formula & symmetry & case & theory & result & experiment \\
\hline
CoP2O6 & C2, monoclinic & - & PBEsol+U+V (U and V by linear response) & largest atomic magnetic moment from PBEsol+U+V 2.55 Bohr magnetons & - \\
KBrO3 & R3m & - & r2SCAN & formation energy per atom -0.67 eV per atom & formation enthalpy -360.2 kJ/mol (298 K) \\
CdLiI3 & P-3m1, trigonal & - & r2SCAN+rVV10 & formation energy per atom -0.91 eV per atom & - \\
PdMoNa2As2 & Pccm, orthorhombic & - & r2SCAN & calculated bandgap 0.00 eV & - \\
MnNaO2 & Cmcm, orthorhombic & - & r2SCAN+U & maximum local magnetic moment 3.32 Bohr magnetons; magnetisation μ0M 0.00 T; energy of the lowest non-ferromagnetic order relative to the ferromagnetic state -50 meV per magnetic atom & MnNaO2 (C2/m): ordered moment 2.92 μB (for Mn) \\
LiHCO3·H2O & P1 & - & r2SCAN+rVV10 & V/N 8.2 A^3/atom & - \\
LiSr2Mg2N3 & R-3m & - & r2SCAN+rVV10 & mass density 3.48 g/cc; decomposition energy ΔEd (compound minus competing phases) 173 meV per atom; cohesive energy of the solid 3.59 eV per atom & - \\
WSn3O6 & C2/c, monoclinic & - & r2SCAN+rVV10 & formation energy per atom -1.80 eV per atom & - \\
HfTeSe & P3m1 & - & r2SCAN & V/N 29.6 A^3/atom & - \\
BiRhCa & Pnma, orthorhombic & metal: Ca & r2SCAN & cathodic limit vs. Ca 0.67 V; gravimetric calcium storage capacity in the initial reduction step 51 mAh/g; upper limit of the electrochemical stability window vs. Ca 0.78 V; first-step Ca extraction capacity 152 mAh/g & - \\
Cu3(NH3)4Br4 & I4/m & - & HSE06 & net spin moment 0.00 μB per atom & - \\
Cd2CsPBr2 & P-4m2, tetragonal & - & r2SCAN & V/N 32.8 A^3/atom & - \\
ZrCuAl2 & Cmcm & - & r2SCAN & formation energy per atom -0.44 eV per atom & - \\
MgGe(BO3)2 & R-3 & - & r2SCAN, from the elastic constants & longitudinal sound velocity vl (polycrystalline average) 8.71 km s⁻¹; S-wave velocity VS of the polycrystalline aggregate 5.12 km s⁻¹; Debye temperature θD calculated from elastic constants 804 K & - \\
Ba2LuNbO6 & C2/m & - & DD-r2SCANH with spin-orbit coupling & calculated bandgap 5.35 eV & - \\
InCu5Ti2 & R-3m, rhombohedral & - & r2SCAN & calculated bandgap 0.00 eV & - \\
Fe2Mn3O2F8 & P21, monoclinic & - & a test of r2SCAN+U's magnetic order (no splitting calculated) & average altermagnetic spin splitting (HSE06) 0.000 eV & - \\
SnPdCa & P-62m, hexagonal & - & PBE & formation energy per atom -0.77 eV per atom & - \\
elpasolite AlNaRb2F6 & Fm-3m, cubic & - & r2SCAN & V/N 14.1 A^3/atom & - \\
FePS & P21/c, monoclinic & - & r2SCAN & compression modulus 162 GPa & - \\
CrLiO3 & Pnma, orthorhombic & - & r2SCAN+U & V/N 8.6 A^3/atom & - \\
CrBTeO5 & P21/m, monoclinic & - & r2SCAN+U & mass density 4.70 g/cc; decomposition energy ΔEd (compound minus competing phases) 65 meV per atom & - \\
Hg3Na2S4 & Ibam, orthorhombic & - & HSE06 & calculated bandgap 2.15 eV & - \\
rutile MgF2 & P42/mnm, tetragonal & - & r2SCAN & formation energy per atom -3.83 eV per atom & formation enthalpy -1123.4 kJ/mol (298 K) \\